Calculated properties

| Compound | Symmetry | Case | Theory | Result | measured |
|---|---|---|---|---|---|
| rhombohedral LaAlO3 | R-3c | +2.4% biaxial strain in the (10-10) plane | PET-MAD-S 1.6 (machine-learned potential) | κ_l,avg (300 K) 7.489 W/m-K; 300 K lattice thermal conductivity (LTC) transverse to the c axis 6.962 W/m-K; phonon thermal conductivity along the c-axis at 300 K 8.543 W/m-K; average lattice thermal conductivity of the isotopically pure crystal at 300 K 7.493 W/m-K | unstrained LaAlO3 (R-3c): thermal conductivity 0.32 W/(cm K) (single crystal, substrate at superconducting YBCO bolometer operating temperature), thermal conductivity 11.5 W/(m K) (295 K, dc heated bar) |
| half-Heusler LuNiSb | F-43m | at 4 GPa | PET-OMAD-S (machine-learned potential) | κ_l,avg (300 K) 10.25 W/m-K; average lattice thermal conductivity of the isotopically pure crystal at 300 K 10.32 W/m-K | LuNiSb (F-43m) at ambient pressure: thermal conductivity 5.9 W/(m K) (polycrystal, 300 K, less the electrons' part, laser flash) |
| In4BiSb3 | P-43m | - | PBEsol | κ_l,avg (300 K) 5.425 W/m-K; average lattice thermal conductivity of the isotopically pure crystal at 300 K 5.433 W/m-K | - |
| NaMgBi | R-3m | - | r2SCAN | κ_l,avg (300 K) 3.662 W/m-K; 300 K lattice thermal conductivity (LTC) transverse to the c axis 4.197 W/m-K; phonon thermal conductivity along the c-axis at 300 K 2.591 W/m-K; average lattice thermal conductivity of the isotopically pure crystal at 300 K 3.675 W/m-K | - |